C4HBr2NO2 (P21/c): calculated and measured properties

Volume. Calculations give 14.99 Å³/atom with r2SCAN+rVV10. Experiment gives 15.94 Å³/atom (298 K, diffraction).